LDA predicts that TiWO5 in Amm2 has a formation energy of -2.94 eV per atom.
r2SCAN gives MoVSn2S8 in C2/m (remark: doubtful: it includes the strain energy of another functional's geometry) a formation energy of -0.58 eV per atom.
SevenNet-0 (machine-learned potential) gives Pt2Al3 in P-3m1 a formation energy of -0.99 eV per atom. In experiments on it, the formation enthalpy is -475 kJ/mol (quoted from the de Boer and Pretorius compilations).
PBE predicts that AlTi2VO8 in I-4 has a formation energy of -2.67 eV per atom.
PET-OMat-S (machine-learned potential) predicts that NiFe in P4/nmm (started as P4/nmm) has a formation energy of -0.02 eV per atom.
LDA gives InAlP2 in P-4m2 a formation energy of -0.41 eV per atom.
r2SCAN+rVV10 predicts that TiNbAl2 in Fm-3m has a formation energy of -0.19 eV per atom.
optB88-vdW predicts that MgSiSb2 in R3m (remark: doubtful: it includes the strain energy of another functional's geometry) has a formation energy of 0.07 eV per atom.